r2SCAN+D3(BJ) predicts that Mo3SSe4Te (Cm) has a distance from selenium to the closest atom in its first coordination shell of 2.513 Å and a longest Se–neighbour distance in the first coordination sphere of 2.540 Å. DFT-r2SCAN gives TlVBr6 (C2/m, #12) an average volume per atom of 33.6 Å^3/atom. DFT-HSE06 predicts that β-MoB2 (R-3m) has an average volume per atom of 9.0 Å^3/atom. In experiments on MoB2 (P6/mmm), the volume is 8.36 Å³/atom (diffraction). SevenNet-l3i5 (machine-learned potential) gives Mg2ZnCdTe4 (Pm, #6) (+1.2% biaxial strain in the (001) plane) an average volume per atom of 34.2 Å^3/atom. rVV10 gives Sn2ZrSe6 (R-3, #148) an average volume per atom of 27.0 Å^3/atom. DFT-r2SCAN gives TaW5Nb2 (I4/mmm, #139) (on the lattice of TaW5Mo2) a room-temperature resistivity of 3.6 uOhm cm. MACE-MPA-0 (machine-learned potential) gives NbCoGa2 (P4/mmm, #123) (-3% uniaxial strain along [100]) a strain energy E_s of 4.607 meV atom⁻¹ and a stress along the uniaxial loading direction (positive for tension) of -3.736 GPa. PET-OMat-S (machine-learned potential) gives BeAg2PbSe4 (I-4, #82) an average volume per atom of 25.9 Å^3/atom.